{"compound": "tantalum monoarsenide", "space_group": "I41md, no. 109", "method": "GGA-PBEsol", "mean atomic volume [Å³/atom]": 17}
{"compound": "Hg2 O5 Pb1 Zn2", "space_group": "C2/m, no. 12", "method": "AM05", "mean atomic volume [Å³/atom]": 13}
{"compound": "Ni3 Si5 Sm2", "space_group": "Ibam, no. 72", "method": "GGA-PBE", "mean atomic volume [Å³/atom]": 16}
{"compound": "Al2 Ga1 P3", "space_group": "P3m1, no. 156", "method": "GFN1-xTB (tight binding)", "mean atomic volume [Å³/atom]": 22}
{"compound": "cristobalite-type germanium(IV) oxide", "space_group": "P41212, no. 92", "experiment": "GeO2 (P42/mnm): volume 9.26 Å³/atom (diffraction)", "method": "GGA-PBE", "mean atomic volume [Å³/atom]": 16}
{"compound": "Al1 B3 N4", "space_group": "Imm2, no. 44", "system": "at 1 GPa", "method": "rVV10", "mean atomic volume [Å³/atom]": 10}
{"compound": "yttrium monoaluminate", "space_group": "R-3c, no. 167", "system": "+2.25% biaxial strain in the (0001) plane", "experiment": "unstrained YAlO3 (P63/mmc): volume 12.34 Å³/atom (diffraction)", "method": "GGA-PBE", "mean atomic volume [Å³/atom]": 11}
{"compound": "O5 Ti1 W1", "space_group": "Amm2, no. 38", "system": "-1.2% biaxial strain in the (001) plane", "method": "PET-OMAD-S (machine-learned potential)", "mean atomic volume [Å³/atom]": 13}